Calculated properties

With r2SCANh, we obtain for SnSTe (space group I212121) a cell volume per atom of 35.0 A^3/atom.
Calculations on intermetallic Y₄PtGa₃ (space group Imm2, No. 44) (2 GPa) with DFT-r2SCAN yield a cell volume per atom of 22.9 A^3/atom.
Calculations on Sc3Te2Se2 (space group C2/m) with DFT-PBEsol yield a cell volume per atom of 24.2 A^3/atom.
With LAK, we obtain for the calcium scandium niobium oxide Ca₂ScNbO₆ (space group Fm3̄m, No. 225) a cell volume per atom of 13.3 A^3/atom.
Experimentally, C5H10N10O2 (P-1) at ambient pressure has a volume of 10.41 Å³/atom (100 K, diffraction). Calculations on C₅H₁₀N₁₀O₂ (space group P1̄, No. 2) (2 GPa) with rVV10 yield a cell volume per atom of 9.1 A^3/atom.
Calculations on intermetallic MnFe₄Co₁₅ (space group P4/mmm, No. 123) with DFT-PBEsol yield a cell volume per atom of 10.4 A^3/atom.
Calculations on GeTl2S4 (space group C2/m) with PET-MAD-S 1.6 (machine-learned potential) yield a cell volume per atom of 23.5 A^3/atom.
Calculations on V2RhPd (space group P4/mmm) with DFT-HSE06 yield a cell volume per atom of 13.5 A^3/atom.
When C3H5N9 (P-1) is measured, the volume is 9.92 Å³/atom (150 K, diffraction). Calculations on C₃H₅N₉ (space group P1̄, No. 2) with HSE06+D3 yield a cell volume per atom of 9.8 A^3/atom.
Calculations on Co7Sn (space group Fm-3m) with DFT-r2SCAN yield a cell volume per atom of 12.1 A^3/atom.
Calculations on KLaSiSe₂S₂ (space group P2₁, No. 4) with DFT-PBEsol yield a cell volume per atom of 27.1 A^3/atom.
With DFT-r2SCAN, we obtain for Ga₃Al₂P₄Sb (space group Imm2, No. 44) (ε_biax = +3% in the (001) plane) a cell volume per atom of 22.6 A^3/atom.
With DFT-r2SCAN, we obtain for the potassium lithium niobium sulfide KLiNb₂S₆ (space group R3, No. 146) a cell volume per atom of 25.9 A^3/atom.
With DFT-PBEsol, we obtain for Mg₂TiSiN₄ (space group Pmn2₁, No. 31) a cell volume per atom of 11.5 A^3/atom.
Calculations on intermetallic URhGa₅ (space group P4/mmm, No. 123) (+0.8% uniaxial strain parallel to [100]) with MACE-MPA-0 (machine-learned potential) yield a cell volume per atom of 18.5 A^3/atom.
With SevenNet-l3i5 (machine-learned potential), we obtain for Ca2Cu3Ga (space group R-3m) a cell volume per atom of 18.2 A^3/atom.